Simulation summary

- intermetallic BaPdGa (space group P21/c, No. 14): HSE06 atomic volume 27.8 Å³/atom
- intermetallic Ni3CuAl2 (space group P3m1, No. 156), -2.4% (11-20) biaxial strain: HISS atomic volume 11.6 Å³/atom
- rock salt CoO, +1.6% (110) biaxial strain: rigid-ion Morse (force field) (remark: not the ground state) atomic volume 9.8 Å³/atom; vs experiment: unstrained CoO (Fm-3m): volume = 9.68 Å³/atom (diffraction)
- Ni2SnCuIn2 (space group P3m1): PBEsol atomic volume 17.5 Å³/atom
- AgAuIn2Te4 (silver gold indium telluride) (space group I-42m, No. 121): r2SCAN atomic volume 33.7 Å³/atom
- intermetallic Ni3Co4Ga (space group P4/mmm, No. 123): PBEsol atomic volume 10.7 Å³/atom
- C4Cl4S3 (space group P-1, No. 2), +1.5% (001) biaxial strain: HSE06+D3 atomic volume 23.2 Å³/atom; vs experiment: unstrained C4Cl4S3 (P-1): volume = 21.18 Å³/atom (180 K, diffraction)
- intermetallic CaCrRh2 (space group P4/mmm, No. 123): r2SCAN-L atomic volume 16.6 Å³/atom